Ti2HfCN2 [I4/mmm] by MACE-MPA-0 (machine-learned potential) => volume per atom 10.6 Å3/atom
HfSiC<sub>2</sub> [P-4m2, tetragonal] by SCAN => volume per atom 13.0 Å3/atom
K2S [Fm-3m] by PBEsol => volume per atom 33.0 Å3/atom [experimental value: volume 33.65 Å³/atom (diffraction)]
wurtzite ZnTe [P6<sub>3</sub>mc, hexagonal], -2.4% biaxial strain in the (0001) plane by AM05 => volume per atom 27.3 Å3/atom [experimental value: unstrained ZnTe (P63mc): volume 27.59 Å³/atom (diffraction)]